Simulation summary

When CuI2Na [P4/mmm] is calculated with LDA, the stiffness matrix element C44 is 12.70 GPa.
When PbSb2O6 [R3] is calculated with PBE+D3(BJ), the effective mass of electrons is 1.04 mₑ.
We ran PBEsol on Ge2OPSb [Cm] (-0.75% biaxial strain in the (100) plane) and found that its mean atomic volume is 21.5 A^3/atom.
When CaCo5Ni5Ta [Cmm2] is calculated with SCAN, the average DOS within approximately ±0.4 eV of the Fermi level is 0.935 states/eV per atom, the spin polarisation of the electronic states near the Fermi level is -54.37 % and the largest on-site spin moment is 1.751 μ_B.
We ran rigid-ion Morse (force field) on CaO6SrTiZr [F-43m] and found that its mean atomic volume is 12.9 A^3/atom.
We ran WC on stannite-type Cu2HgSiTe4 and found that its G_Hill is 20.04 GPa, its modulus of elasticity (Hill average) is 53.46 GPa, its stiffness matrix element C11 is 72.42 GPa, its stiffness matrix element C12 is 45.79 GPa, its stiffness matrix element C13 is 45.12 GPa and its stiffness matrix element C33 is 66.25 GPa.
When CNNb2 [P4/mmm] is calculated with PBE (remark: without LO-TO splitting), the highest optical phonon frequency at Γ is 533 cm⁻¹.
When SnTi3 [Pm-3m] (+1.5% uniaxial strain along [001]) is calculated with PBE, the calculated density is 6.026 g cm⁻³, the average distance from each atom to its closest neighbor is 2.924 Å, the d_min(Ti–first shell) is 2.924 Å, the longest Ti bond length in the first coordination shell is 2.957 Å and the mean strain normal to the load axis is -0.675 %. Experiment gives unstrained SnTi3 (P63/mmc) a density of 6 g/cm³.
We ran HSE06@PBE on matlockite ClFPb (+3% biaxial strain in the (001) plane, other dimensions held) and found that its calculated energy gap is 4.41 eV. Experiment gives unstrained ClFPb (P4/nmm) a band gap of 5.2 eV (single crystal, reflection spectroscopy).
When Al3AsSb2 [P3m1] is calculated with r2SCAN, the direction-averaged hole mass mh (harmonic mean) is 0.219 mₑ.
We ran PBE on CaGe2 [P63mc] and found that its mean atomic volume is 24.2 A^3/atom.
We ran SevenNet-0 (machine-learned potential) on wolframite-type O4ScTa [P2/c] and found that its mean atomic volume is 12.0 A^3/atom.
We ran PET-OMat-S (machine-learned potential) on N3VW2 [P-6] and found that its E_form is -0.52 eV atom⁻¹.
We ran PBE on xifengite (Fe5Si3) (+2% biaxial strain in the (0001) plane) and found that its out-of-plane strain normal to (0001) is -0.915 %.
We ran PBE+rVV10L on Bi5Sb3 [R3m] (at 3 GPa) and found that its mean atomic volume is 31.9 A^3/atom.
We ran MEAM (force field) on Fe3Mn [Pm-3m] (+1.5% biaxial strain in the (001) plane) and found that its mean atomic volume is 12.0 A^3/atom.
When Al2B3GaN6 [P3m1] (+3% shear strain between [11-20] and [1-100]) is calculated with SevenNet-l3i5 (machine-learned potential), the strain energy is 0.574 meV per atom and the σ_shear is 0.483 GPa.
When CdMnSe2 [P3m1] is calculated with rSCAN, the largest on-site spin moment is 4.424 μ_B.
When a 2D form of MoS7TeW3 (+2.4% biaxial strain in its plane) is calculated with HSE06@PBE, the calculated lowest direct bandgap is 1.879 eV.
When AlBP2 [P-4m2] is calculated with PBE, the mean atomic volume is 16.1 A^3/atom.
When SnCd4STe4 [R3m] is calculated with revTPSS, the average DOS within approximately ±0.2 eV of the Fermi level is 0.212 states/eV per atom.
When ferroelectric LiNbO3 (-1.5% biaxial strain in the (10-10) plane) is calculated with PBEsol, the strain energy is 4.084 meV per atom and the average in-plane stress (tensile positive) is -3.859 GPa.
We ran GFN1-xTB (tight binding) on NbSe4W [P-6m2] (+1.2% biaxial strain in the (0001) plane) and found that its average DOS within approximately ±0.2 eV of the Fermi level is 0.792 states/eV per atom, its strain energy is 2.608 meV per atom and its average in-plane stress (tensile positive) is 1.800 GPa.
When body-centered tetragonal OZn is calculated with PBEsol, the lowest zone-centre optic mode frequency (negative when imaginary) is 37.88 cm⁻¹.